Calculated properties

crystal & symmetry & system & expt. & functional & remark & result \\
\hline
Ge$_2$O$_3$Zn & #11 & - & - & rev-vdW-DF2 & - & calculated smallest valence-to-conduction band gap at the same k-point 0.956 eV \\
Ba3CaS4 & P4/mmm & - & - & TASK & - & calculated smallest valence-to-conduction band gap at the same k-point 3.502 eV \\
PtS$_6$SnTi & #156 & in the NbSnPtS$_6$ lattice & - & LAK & - & calculated smallest valence-to-conduction band gap at the same k-point 0.855 eV \\
Se$_2$Sr$_2$Te & #139 & - & - & rMS-RPBEl & - & calculated smallest valence-to-conduction band gap at the same k-point 1.583 eV \\
Cs$_2$H$_2$Te & #15 & (010) plane strained biaxially by +2%, remaining dimensions unchanged & - & r2SCAN+rVV10 & - & calculated smallest valence-to-conduction band gap at the same k-point 3.178 eV \\
SnCl3Br & Pmn21 & - & - & r2SCAN+D3(BJ) & - & calculated smallest valence-to-conduction band gap at the same k-point 3.478 eV \\
ScInO3 & P2/m & on the lattice of GaInO3 & - & DD-RSH-CAM & - & calculated smallest valence-to-conduction band gap at the same k-point 4.641 eV \\
cubic cadmium monosulfide & #216 & under uniaxial strain of +3% in the [110] direction & unstrained CdS (sphalerite, F-43m): band gap = 2.42 eV (298 K) & PBE0 & - & calculated smallest valence-to-conduction band gap at the same k-point 2.536 eV \\
C$_{16}$H$_{30}$Si$_2$ & #2 & under 0.5 GPa & - & sX-LDA & - & calculated smallest valence-to-conduction band gap at the same k-point 4.518 eV; hole conductivity effective mass (directional harmonic mean) 3.262 m_0 \\
Cd$_5$Hg$_2$STe$_6$ & #8 & (001) plane strained biaxially by +2.4% & - & optPBE-vdW & doubtful: the gap is so narrow that the bands may be crossed or inverted & calculated smallest valence-to-conduction band gap at the same k-point 0.069 eV \\
C$_{18}$H$_4$F$_4$N$_4$S$_4$ & #2 & - & - & HSE06+D3 & - & calculated smallest valence-to-conduction band gap at the same k-point 2.307 eV; hole conductivity effective mass (directional harmonic mean) 2.930 m_0 \\
krypton & #194 & under 4 GPa & Kr (solid, Fm-3m) at ambient pressure: band gap = 11.7 eV (from Wannier series limit, n=2 and 3 lines, optical exciton series) & HSEsol & - & calculated smallest valence-to-conduction band gap at the same k-point 8.790 eV; hole conductivity effective mass (directional harmonic mean) 1.267 m_0 \\
Cs2PbTe2 & Ibam & -1.2% biaxial strain in the (001) plane & - & GW (G₀W₀@r2SCAN) & - & calculated smallest valence-to-conduction band gap at the same k-point 2.620 eV \\
GaIn$_3$SSe$_3$ & #160 & +3.6% [11$\bar{2}$0]/[0001] shear strain & - & HSE06+D3(BJ) & - & calculated smallest valence-to-conduction band gap at the same k-point 1.278 eV \\
Mg$_5$PbSSe$_5$ & #146 & in the Mg$_5$HgSSe$_5$ lattice & - & HSE06 & - & calculated smallest valence-to-conduction band gap at the same k-point 2.938 eV \\
C4H21NO6 & P21/m & at 0.5 GPa & - & DD-r2SCANH & - & calculated smallest valence-to-conduction band gap at the same k-point 8.867 eV \\
CdPb$_3$S$_3$Se & #160 & - & - & PBEsol & - & calculated smallest valence-to-conduction band gap at the same k-point 0.505 eV \\
Ca$_2$HfO$_4$ & #139 & - & - & GW (G₀W₀@r2SCAN) & - & calculated smallest valence-to-conduction band gap at the same k-point 5.768 eV \\
C6H8N2O2 & P21/c & +2% biaxial strain in the (010) plane & - & r2SCAN0 & - & calculated smallest valence-to-conduction band gap at the same k-point 4.248 eV \\
RbBaHgBi & F-43m & - & - & HSE06 & - & calculated smallest valence-to-conduction band gap at the same k-point 1.389 eV; hole conductivity effective mass (directional harmonic mean) 0.395 m_0 \\
Hf$_2$Se$_6$Ti & #12 & under uniaxial strain of +1% in the [010] direction & - & r2SCAN+D3(BJ) & - & calculated smallest valence-to-conduction band gap at the same k-point 0.284 eV \\
silicon(IV) oxide & #136 & in the GeO$_2$ lattice & - & PBEsol & - & calculated smallest valence-to-conduction band gap at the same k-point 2.546 eV \\
HfRe$_2$S$_3$Se$_2$Te & #8 & - & - & HSE06 & - & calculated smallest valence-to-conduction band gap at the same k-point 1.456 eV \\
Ga$_2$InSe$_2$Te & #156 & under 1.5 GPa & - & M06-HF & - & calculated smallest valence-to-conduction band gap at the same k-point 5.438 eV \\
Br$_3$K$_2$Tl & #71 & - & - & mBEEF & - & calculated smallest valence-to-conduction band gap at the same k-point 4.298 eV \\
MgZn5S6 & C222 & - & - & AM05 & - & calculated smallest valence-to-conduction band gap at the same k-point 2.518 eV \\
La$_2$NbO$_8$Ta & #5 & (100) plane strained biaxially by +0.8% & - & HSE06 & - & calculated smallest valence-to-conduction band gap at the same k-point 5.636 eV \\
Ba$_3$HfO$_9$Ti$_2$ & #38 & (010) plane strained biaxially by -2.25%, remaining dimensions unchanged & - & HSE06 & - & calculated smallest valence-to-conduction band gap at the same k-point 4.062 eV \\
C$_6$H$_2$B$_2$Cl$_2$Se$_4$ & #2 & (001) plane strained biaxially by -1% & - & DD-r2SCANH & - & calculated smallest valence-to-conduction band gap at the same k-point 5.050 eV \\
GaAlAs2 & R3m & - & - & HSE06 & - & calculated smallest valence-to-conduction band gap at the same k-point 1.901 eV \\
C$_2$SeTe$_5$Tl$_4$ & #5 & - & - & HSE06 & - & calculated smallest valence-to-conduction band gap at the same k-point 1.340 eV; hole conductivity effective mass (directional harmonic mean) 0.672 m_0 \\
LaBi2O4Cl & P4/mmm & +1% biaxial strain in the (001) plane & unstrained LaBi2O4Cl (P21/c): band gap = 2.79 eV (powder, optical absorption edge) & PBEsol+D3(BJ)-ATM & - & calculated smallest valence-to-conduction band gap at the same k-point 1.301 eV \\